DFT results

- cubic TiPbO3 in Pm-3m, no. 221: r²SCAN+rVV10 V/N 12.1 Å³/atom [measured: TiPbO3 (P4mm): volume = 12.62 Å³/atom (298 K, diffraction)]
- NaCa4B3N6 in Im-3m: r²SCAN V/N 13.4 Å³/atom
- InSiSe3 in P-31m: optB86b-vdW V/N 25.1 Å³/atom
- OsSbS in P2_1/c, no. 14: HSE06 V/N 18.3 Å³/atom
- Nd4O4S3 in Amm2, no. 38: r²SCAN+rVV10 V/N 18.8 Å³/atom
- Lu7Y8RuO32 in Cm, no. 8: r²SCAN V/N 12.5 Å³/atom
- rock-salt PbTe in Fm-3m, no. 225: r²SCAN V/N 34.9 Å³/atom [measured: volume = 33.36 Å³/atom (120 K, diffraction)]
- HgAgBa in P-6m2, no. 187: r²SCAN V/N 31.0 Å³/atom
- MoTe2 in P-6m2, no. 187: rev-vdW-DF2 V/N 25.8 Å³/atom [measured: MoTe2 (P63/mmc): volume = 24.96 Å³/atom (diffraction)]
- AuPO4 in C2/c, no. 15: r²SCAN+rVV10 V/N 13.5 Å³/atom
- TmCrO4 in I41/amd: r²SCAN V/N 12.6 Å³/atom [measured: volume = 12.74 Å³/atom (diffraction)]
- Cu2VO7As in Cm, no. 8: r²SCAN+U+rVV10 V/N 12.2 Å³/atom
- CdInPSe in R3m: r²SCAN V/N 27.2 Å³/atom
- CdSr3O in Pm-3m, no. 221, no spin: r²SCAN V/N 28.5 Å³/atom
- Rh3Nb in Pm-3m, no. 221: r²SCAN V/N 14.4 Å³/atom [measured: volume = 14.34 Å³/atom (diffraction)]
- AlYbO3 perovskite: r²SCAN V/N 10.0 Å³/atom
- Zr2AsTe2 in R-3m: LDA V/N 24.3 Å³/atom
- Ba8Sr7NdBi8In8O48 in P1: PBEsol V/N 14.7 Å³/atom
- Ag16HgZn7Si8Se32 in I-4: r²SCANh V/N 24.3 Å³/atom
- Cr4Al3Mg4SbS16 in P2/m, no. 10: HSE06 V/N 19.4 Å³/atom
- 2H-TaSe2: vdW-DF3-opt2 V/N 22.1 Å³/atom [measured: volume = 21.58 Å³/atom (diffraction)]
- SnNi10P3 in P-3m1, no. 164: r²SCAN V/N 11.4 Å³/atom [measured: volume = 11.68 Å³/atom (diffraction)]
- Cd2AsBr in I-42d, no. 122: r²SCAN V/N 31.2 Å³/atom
- cristobalite-type BAsO4 in I-4: r²SCAN+rVV10 V/N 11.2 Å³/atom [measured: volume = 11.26 Å³/atom (diffraction)]
- InCl3 in C2/m, no. 12: r²SCAN V/N 28.1 Å³/atom
- Zn2PdSc in Fm-3m, no. 225: r²SCAN V/N 15.4 Å³/atom
- Al2SiTe in I-42d, no. 122: r²SCAN+rVV10 V/N 26.2 Å³/atom
- Y5Pd2Te2 in Cmce: r²SCAN+rVV10 V/N 26.1 Å³/atom
- SnV16Si7O56 in R-3: r²SCAN V/N 13.7 Å³/atom
- double perovskite WNiBa2O6: r²SCAN+U V/N 13.2 Å³/atom [measured: volume = 13.11 Å³/atom (diffraction)]
- Al4Au4Sr3 in I-43m, no. 217: r²SCAN V/N 23.4 Å³/atom
- AlGa10CdHf4 in P4mm, no. 99: r²SCAN+rVV10 V/N 16.9 Å³/atom